Within r²SCAN, Pd₆CuSb₂ in #189 is found to have an atomic volume of 16.2 A^3/atom.
AsTe in #225 (ε_[001] = -1%, uniaxial) was studied in HISS+SOC, where its atomic volume equals 24.9 A^3/atom.
BiMnO₄ in #141 (parallel spin alignment) was studied in LDA, where its atomic volume equals 13.6 A^3/atom.
MgIr2O6 in Cmmm was studied in r²SCAN, where its atomic volume equals 10.7 A^3/atom.
AlRuHf₄C₂ in #187 was studied in PET-OMat-S (machine-learned potential), where its atomic volume equals 16.0 A^3/atom.
Al₆NiRh₃ in #38 (under an applied pressure of 8 GPa) was studied in HSE06, where its atomic volume equals 12.8 A^3/atom.
As measured, unstrained CuO (C2/c) has a volume of 10.13 Å³/atom (diffraction). CuO in #131 (biaxially strained by +0.75% in the (110) plane) was studied in r2SCAN-L, where its atomic volume equals 11.0 A^3/atom.
Cd₂TaTi₃C₂ in #156 was studied in PET-MAD-S 1.6 (machine-learned potential), where its atomic volume equals 14.9 A^3/atom.